| Crystal | Space group | Theory | Remark | Result | observed |
|---|---|---|---|---|---|
| hexagonal Hf₃Ti₃OsBi₂ | P6̄2m, hexagonal | DFT-r2SCAN | - | largest site-resolved magnetic moment 0.65 μB; saturation magnetic polarisation J_s 0.00 T; magnitude of the spin polarisation P at the Fermi energy 0.00 %; energy gain of the FM state over the most stable alternative spin configuration -12 meV per magnetic atom | - |
| CrTaO4 | P-421m | DFT-r2SCAN | - | largest site-resolved magnetic moment 2.40 μB; saturation magnetic polarisation J_s 0.00 T; energy gain of the FM state over the most stable alternative spin configuration -12 meV per magnetic atom | - |
| trigonal Ti₇V₂PbSnC₈ | P3m1, trigonal | DFT-r2SCAN | the magnetic order is undecided | largest site-resolved magnetic moment 0.10 μB; saturation magnetic polarisation J_s 0.02 T; magnitude of the spin polarisation P at the Fermi energy 31 %; energy gain of the FM state over the most stable alternative spin configuration 3 meV per magnetic atom | - |
| monoclinic CaMnF₄ | P2₁/c, monoclinic | DFT-PBEsol | - | largest site-resolved magnetic moment 4.05 μB; saturation magnetic polarisation J_s 0.00 T; energy gain of the FM state over the most stable alternative spin configuration -24 meV per magnetic atom | - |
| orthorhombic Co₅Ni₃B₄ | Amm2, orthorhombic | DFT-r2SCAN | - | largest site-resolved magnetic moment 1.53 μB; saturation magnetic polarisation J_s 0.00 T; magnitude of the spin polarisation P at the Fermi energy 0.00 %; energy gain of the FM state over the most stable alternative spin configuration -27 meV per magnetic atom | - |
| triclinic NiCr₃Ru₄(BO₃)₈ | P1̄, triclinic | DFT-r2SCAN | the magnetic order is undecided | largest site-resolved magnetic moment 2.43 μB; saturation magnetic polarisation J_s 0.13 T; magnitude of the spin polarisation P at the Fermi energy 89 %; energy gain of the FM state over the most stable alternative spin configuration -16 meV per magnetic atom | - |
| tetragonal CaV₂O₄ | I4₁/amd, tetragonal | DFT-HSE06 | - | largest site-resolved magnetic moment 1.55 μB; saturation magnetic polarisation J_s 0.00 T; energy gain of the FM state over the most stable alternative spin configuration -4 meV per magnetic atom | CaV2O4 (antiferromagnetic low-temperature phase, P21/c): ordered moment = 1.06 μB (for V, neutron powder diffraction) |
| triclinic Ce₂Gd₄NiO₁₂ | P1̄, triclinic | DFT-r2SCAN | - | largest site-resolved magnetic moment 6.83 μB; saturation magnetic polarisation J_s 0.00 T; energy gain of the FM state over the most stable alternative spin configuration -2 meV per magnetic atom | - |
| triclinic Cs₂NiPd₂₉S₄ | P1, triclinic | DFT-r2SCAN | the magnetic order is undecided | largest site-resolved magnetic moment 1.08 μB; saturation magnetic polarisation J_s 0.11 T; magnitude of the spin polarisation P at the Fermi energy 19 % | - |
| Ba6La3Cu6Ta3O25 | Cmmm | DFT-r2SCAN | - | largest site-resolved magnetic moment 0.51 μB; saturation magnetic polarisation J_s 0.00 T; magnitude of the spin polarisation P at the Fermi energy 0.00 %; energy gain of the FM state over the most stable alternative spin configuration -15 meV per magnetic atom | - |
| monoclinic CuCr₂Cl₆ | Cm, monoclinic | DFT-r2SCAN | - | largest site-resolved magnetic moment 3.12 μB; saturation magnetic polarisation J_s 0.42 T; magnitude of the spin polarisation P at the Fermi energy 100 %; energy gain of the FM state over the most stable alternative spin configuration 9 meV per magnetic atom | - |
| TiCoRu2Al2 | P3m1 | DFT-r2SCAN | the magnetic order is undecided | largest site-resolved magnetic moment 0.42 μB; saturation magnetic polarisation J_s 0.02 T; magnitude of the spin polarisation P at the Fermi energy 9 %; energy gain of the FM state over the most stable alternative spin configuration 3 meV per magnetic atom | - |
| hexagonal Nb₂MoB₆ | P6/mmm, hexagonal | DFT-r2SCAN | the magnetic order is undecided | largest site-resolved magnetic moment 0.34 μB; saturation magnetic polarisation J_s 0.00 T; magnitude of the spin polarisation P at the Fermi energy 0.00 %; energy gain of the FM state over the most stable alternative spin configuration -3 meV per magnetic atom | - |
| cubic MgV₃Ru₄ | Im3̄m, cubic | DFT-r2SCAN | - | largest site-resolved magnetic moment 0.41 μB; saturation magnetic polarisation J_s 0.09 T; magnitude of the spin polarisation P at the Fermi energy 55 %; energy gain of the FM state over the most stable alternative spin configuration 4 meV per magnetic atom | - |
| monoclinic Ti₁₀O₁₃ | C2/m, monoclinic | r2SCAN+U | - | largest site-resolved magnetic moment 0.89 μB; saturation magnetic polarisation J_s 0.00 T; energy gain of the FM state over the most stable alternative spin configuration -147 meV per magnetic atom | - |
| LuMnVO4 | P4122 | DFT-r2SCAN | - | largest site-resolved magnetic moment 3.98 μB; saturation magnetic polarisation J_s 0.41 T; energy gain of the FM state over the most stable alternative spin configuration -41 meV per magnetic atom | - |
| orthorhombic Co₂TaN₃ | Cmc2₁, orthorhombic | DFT-r2SCAN | - | largest site-resolved magnetic moment 2.13 μB; saturation magnetic polarisation J_s 0.00 T; energy gain of the FM state over the most stable alternative spin configuration -149.4 meV per magnetic atom | - |
| Fe6O7 | C2 | r2SCAN+U+rVV10 | - | largest site-resolved magnetic moment 3.64 μB; saturation magnetic polarisation J_s 0.00 T; energy gain of the FM state over the most stable alternative spin configuration -110 meV per magnetic atom | - |
| CuZn2CoS4 | I-42m | DFT-r2SCAN | - | largest site-resolved magnetic moment 2.10 μB; saturation magnetic polarisation J_s 0.16 T; magnitude of the spin polarisation P at the Fermi energy 74 %; energy gain of the FM state over the most stable alternative spin configuration 13 meV per magnetic atom | - |
| tetragonal ScZrNi | P4/mbm, tetragonal | DFT-r2SCAN | the magnetic order is undecided | largest site-resolved magnetic moment 0.22 μB; saturation magnetic polarisation J_s 0.16 T; magnitude of the spin polarisation P at the Fermi energy 12 %; energy gain of the FM state over the most stable alternative spin configuration 0.0 meV per magnetic atom | - |
| Cs4Nb20S41 | R3m | r2SCAN+rVV10 | the magnetic order is undecided | largest site-resolved magnetic moment 0.37 μB; saturation magnetic polarisation J_s 0.00 T; magnitude of the spin polarisation P at the Fermi energy 0.00 %; energy gain of the FM state over the most stable alternative spin configuration -12 meV per magnetic atom | - |
| Ni7FeO8 | Fm-3m | r2SCAN+U | - | largest site-resolved magnetic moment 3.42 μB; saturation magnetic polarisation J_s 0.16 T; energy gain of the FM state over the most stable alternative spin configuration -101 meV per magnetic atom | - |
| Mg8Ni15CrO24 | Cmm2 | r2SCAN+U | the magnetic order is undecided | largest site-resolved magnetic moment 3.07 μB; saturation magnetic polarisation J_s 0.05 T; energy gain of the FM state over the most stable alternative spin configuration -77 meV per magnetic atom | - |
| trigonal Ni₆Al₂O₉ | P3̄1m, trigonal | r2SCAN+U | - | largest site-resolved magnetic moment 1.65 μB; saturation magnetic polarisation J_s 0.00 T; energy gain of the FM state over the most stable alternative spin configuration -61 meV per magnetic atom | - |